Simulation summary

hafnium zirconium niobium nitride Hf2ZrNb2N5 in R-3m, +1% (0001) biaxial strain by PBE → a 3.207 Å, cell parameter along the c axis 38.79 Å, crystal density 10.15 g cm⁻³, average distance from each atom to its closest neighbor 2.249 Å, shortest N–X distance (X in the first shell) 2.236 Å, distance from nitrogen to the furthest atom in its first coordination sphere 2.320 Å
niobium titanium sulfide Nb3TiS8 in C2/m by PBE → theoretical E_gap 0.00 eV
Mg2SO in P4/mmm, -0.5% (001) biaxial strain by PBE → strain energy 0.495 meV/atom, avg. in-plane stress (+ = tension) -1.042 GPa
scandium titanium aluminum oxide Sc2TiAlO6 in P4/mmm by PBE → formation energy -2.78 eV atom⁻¹
nickel lead phosphide NiPb3P4 in I-42m by MACE-MPA-0 (machine-learned potential) → cell volume per atom 26.1 Å³/atom
ordered SnS0.5Se0.5, 2D sheet by HSE06 → theoretical E_gap 1.36 eV
Pb2HfSnO6 in I4mm by PBEsol → cell volume per atom 13.8 Å³/atom
B2 NbRu in Pm-3m by PBE → cell volume per atom 16.1 Å³/atom; vs experiment: volume = 16.14 Å³/atom (diffraction)
ordered GaTe0.5Se0.5 in P-6m2 by PET-MAD-S 1.6+D3(BJ) (machine-learned potential) → G_VRH 16.16 GPa, polycrystalline Young's modulus (Hill) 40.23 GPa, single-crystal elastic constant C11 84.30 GPa, single-crystal elastic constant C12 22.76 GPa, single-crystal elastic constant C13 10.90 GPa, single-crystal elastic constant C33 24.46 GPa
ordered Ga0.5Al1.5O3 in R-3, -1% (0001) biaxial strain by PBEsol → ε_s 9.7
TiSiC2 in P63mc by AM05 → theoretical smallest valence-to-conduction band gap at the same k-point 1.198 eV
Sn2CSi in Pmm2 by PBE → crystal density 5.371 g cm⁻³, average distance from each atom to its closest neighbor 2.190 Å, a 3.148 Å, b-axis length 4.264 Å, cell parameter along the c axis 6.392 Å, average distance from the C site to its 4 nearest neighbors 2.117 Å
NbSSe in P-6m2 by GFN1-xTB (tight binding) → N(E) within ~0.2 eV of E_F 1.506 states/eV per atom
Zn8S2Se3Te3 in Pm by PBE → cell volume per atom 24.9 Å³/atom
Ga2AlAs2P in I-4m2 by PET-MAD-S 1.6 (machine-learned potential) → single-crystal elastic constant C44 54.59 GPa, polycrystalline Poisson's ratio ν (Hill average) 0.245, H_V (empirical estimate) 6.414 GPa, v_L (polycrystal) 5.365 km s⁻¹, transverse elastic wave velocity in the polycrystal 3.116 km s⁻¹, Debye temperature Θ_D from the average sound velocity 367.5 K
silver chromium iron oxide Ag4CrFe3O8 in C2/m by PBE+U → a 12.84 Å, b-axis length 6.028 Å, cell parameter along the c axis 5.318 Å, ∠(a, c) of the conventional cell 110.8 °
Al4PAs3 in P3m1 by GFN1-xTB (tight binding) → cell volume per atom 21.5 Å³/atom
ordered W0.5Mo0.5S2 in P-6m2, +1.5% (0001) biaxial strain by PET-OMAD-S+D3(BJ) (machine-learned potential) → strain energy 7.071 meV/atom, avg. in-plane stress (+ = tension) 4.456 GPa
Nb2W2Se3Te5 in P3m1 by LDA (remark: doubtful) → N(E) within ~0.4 eV of E_F 0.470 states/eV per atom
bcc arsenic by PBE+D3 → theoretical E_gap 0.00 eV; vs experiment: As (amorphous): band gap = 1.18 eV (300 K)
Fe2CoPd in Cmmm by PET-OMat-S (machine-learned potential) → G_VRH 50.82 GPa, polycrystalline Young's modulus (Hill) 138.6 GPa
sodium cobalt ruthenium oxide Na2CoRuO4 in C2/m, +2.4% (100) biaxial strain by r2SCAN → max. atomic spin moment m_s 2.664 Bohr magnetons
hafnium niobium oxide HfNbO4 in Pmn2_1, lattice fixed to that of HfTiO4 by PBE → average distance from each atom to its closest neighbor 2.014 Å, average distance from the Nb site to its 6 nearest neighbors 2.038 Å
Zr-Pd-Sn compound ZrPdSn in F-43m, +1.5% equibiaxial strain in (111), other strain components zero by GW (G0W0 from PBE) → theoretical smallest valence-to-conduction band gap at the same k-point 1.500 eV
ordered Sn0.1Si0.4Ge0.5 in R3m, uniaxial strain ε = -0.8% along [0001] by PBEsol → average strain perpendicular to the loading direction 0.165 %
lead cadmium sulfide PbCdS2 in Pmn2_1 by PBEsol → crystal density 6.752 g cm⁻³, average distance from each atom to its closest neighbor 2.691 Å, a 3.875 Å, b-axis length 7.093 Å, cell parameter along the c axis 6.867 Å, d_avg (S site to first-shell neighbours) 2.820 Å
AlGaAsSb in Pmm2, -3% equibiaxial strain in (001), other strain components zero by LDA → theoretical smallest valence-to-conduction band gap at the same k-point 0.502 eV
ordered CsCl0.75Br0.25 in Pmmm by RPBE → electron band mass 0.53 m_e
gamma-magnesium hydride by PBEsol → electron band mass 0.51 m_e
GeSb2SeTe3 in R3m, +1.6% (0001) biaxial strain by rev-vdW-DF2 → strain energy 3.316 meV/atom, avg. in-plane stress (+ = tension) 1.069 GPa
silver vanadium cobalt oxide Ag4V3CoO8 in C2/m by PBE+U → cell volume per atom 12.9 Å³/atom
L10 CuAu in P4/mmm, +1% equibiaxial strain in (001), other strain components zero by LDA → theoretical E_gap 0.00 eV